First-principles data

* Co1 Fe4 In2 [R-3m, no. 166], +0.75% [0001] uniaxial strain: DFT-r2SCAN density of states within about 0.2 eV of the Fermi energy 0.589 states/eV per atom, spin polarization ratio near the Fermi energy -41.52 %, maximum site-projected spin moment 2.728 μB
* O1 Pr1 Se2 V1 [C2/m, no. 12]: DFT-PBEsol lattice constant a 11.36 Å, length of lattice vector b 3.801 Å, c-axis length 8.226 Å, mass density 6.842 g/cm3, mean nearest-neighbour distance 2.312 Å, conventional unit cell angle β 90.82 degrees
* CdTeMoO6 [P21212]: r²SCAN+rVV10 heat of formation -1.68 eV atom⁻¹
* Ba2CaRuSe6 [I4/m], -2.4% biaxial strain in the (001) plane: DFT-PBEsol calculated VBM–CBM gap 0.00 eV
* Ir1 Mo12 Pt3 [Fm-3, no. 202]: SevenNet-0 (machine-learned potential) polycrystalline longitudinal elastic wave velocity vl 5.333 km/s, transverse acoustic velocity vT in polycrystalline form 2.220 km/s, θD from elastic constants 298.1 K
* Ga4 N3 P1 [R3m, no. 160], P = 4 GPa: DFT-PBEsol volume 12.9 Å^3/atom
* Ir1 Pt12 Rh2 [I4/m, no. 87], P = 20 GPa: TPSS power reflection coefficient at 589 nm 78.34 %, k at 589 nm 5.413, index of refraction at 193 nm 1.027, k at 193 nm 1.451
* Ge2 Hf1 O8 Zr1 [P-42m, no. 111]: DFT-HSE06 (remark: doubtful: it includes the strain energy of another functional's geometry) heat of formation -2.43 eV atom⁻¹
* Au1 Pd1 Sn2 [P-3m1, no. 164], P = 2 GPa: DFT (LDA) volume 20.0 Å^3/atom
* Te6 Ti1 W1 Zr1 [P-31m, no. 162]: DFT-HSE06 (remark: doubtful: it includes the strain energy of another functional's geometry) heat of formation -0.54 eV atom⁻¹
* Ru3CoPtNi [P4mm]: WC magnetization M 0.19 μB/atom
* Cr2 Hf3 In3 [Immm, no. 71], AFM stacking of FM (010) layers: DFT-PBEsol density of states within about 0.4 eV of the Fermi energy 0.875 states/eV per atom, maximum site-projected spin moment 2.527 μB, E − E(FM start) -55.19 meV per Cr atom
* HfRuSi [Pnma]: PET-OMat-S (machine-learned potential) lowest zone-center optical phonon frequency (negative if imaginary) 94.83 1/cm
* Hf2 S4 Se2 Sn1 [P3m1, no. 156], (0001)-plane biaxial strain: +0.75%: r²SCAN+rVV10 volume 23.8 Å^3/atom
* Se1 Zn1 [R3m, no. 160], (0001)-plane biaxial strain: +1.5%: Stillinger-Weber (force field) volume 23.2 Å^3/atom; vs lab value: unstrained Se1 Zn1 (F-43m): volume = 22.55 Å³/atom (diffraction)
* Ni3Cu2Al [C2/m]: DFT-PBEsol (remark: without LO-TO splitting) highest phonon wavenumber at q = 0 (without LO–TO splitting) 336 1/cm
* Ti4MnAu3 [P4/mmm]: PBEsol+DMFT long-time d-shell moment in the paramagnet (maximum over sites) 0.507 μB, largest instantaneous d-shell moment m_inst 1.819 μB, ratio of the quasiparticle effective mass to the band mass 1.408
* MgZn5SiO8 [Immm]: SevenNet-0 (machine-learned potential) (remark: without LO-TO splitting) highest phonon wavenumber at q = 0 (without LO–TO splitting) 599 1/cm
* Hf2 Nb3 Te4 [Cm, no. 8]: DFT-PBEsol mass density 9.562 g/cm3, mean nearest-neighbour distance 2.824 Å, lattice constant a 14.62 Å, length of lattice vector b 3.714 Å, c-axis length 10.35 Å, conventional unit cell angle β 134.9 degrees
* Cr1 Ni3 Te4 [R3m, no. 160], parallel spins: DFT (LDA) volume 21.3 Å^3/atom
* ZrSnO4 [Pmm2]: r²SCAN50 (remark: doubtful: it includes the strain energy of another functional's geometry) ΔE vs. I41md order -9.996 meV atom⁻¹
* Al1 N1 [Fm-3m, no. 225], +1.5% [001] uniaxial strain: r²SCANh calculated Eg^dir 7.206 eV; vs lab value: Al1 N1 (F-43m): smallest direct gap = 5.93 eV (film, spectroscopic ellipsometry)
* Al1 Ga2 N3 [Cm, no. 8], Cm ordered phase, 39% dissimilar pairs: DFT (LDA) volume 10.9 Å^3/atom
* S2 Se4 Sn2 Zr1 [Cm, no. 8], P = 4 GPa: HSE06+D3 first-shell S bond distance (max.) 2.608 Å, volumetric strain -11.54 %
* Ga10 La2 Pt1 [I4/mmm, no. 139]: SOGGA density of states within about 0.4 eV of the Fermi energy 0.263 states/eV per atom
* Nb1 Ta8 [I4/mmm, no. 139]: OFR2 volume 17.8 Å^3/atom
* C3 Hf2 Nb2 [R3m, no. 160]: DFT-PBEsol volume 13.0 Å^3/atom
* Rn [Im-3m, no. 229]: B1WC calculated VBM–CBM gap 6.21 eV
* rhombohedral perovskite LaCuO3, (0001)-plane biaxial strain: +0.5%: SevenNet-0 (machine-learned potential) strain energy per atom 0.417 meV atom⁻¹, average in-plane normal stress (+ tensile, − compressive) 1.133 GPa
* Al5 Nb1 Ti2 [I4/mmm, no. 139]: r²SCAN+rVV10 density of states within about 0.2 eV of the Fermi energy 0.570 states/eV per atom
* wurtzite GeC, (0001)-plane biaxial strain: -0.75%: HSE06@PBE calculated VBM–CBM gap 3.28 eV
* Ba1 O5 Pb1 Zr1 [C2/c, no. 15]: HLE17 median of the energy distribution of optical transitions 6.150 eV